crystal & symmetry & case & measured & theory & mean atomic volume [Å3/atom] \\
\hline
VCoSi (vanadium cobalt silicide) & Pnma, No. 62 & -2% (100) biaxial strain & unstrained VCoSi (Pnma): volume = 12.23 Å³/atom (293 K, diffraction) & DFT (PBE) & 11.8 \\
NbMo & R-3m & - & - & DFT (PBEsol) & 16.8 \\
YCN & C2/m, No. 12 & - & - & MACE-MPA-0 (machine-learned potential) & 14.5 \\
SiGe & Iba2, No. 45 & - & - & GFN1-xTB (tight binding) & 21.3 \\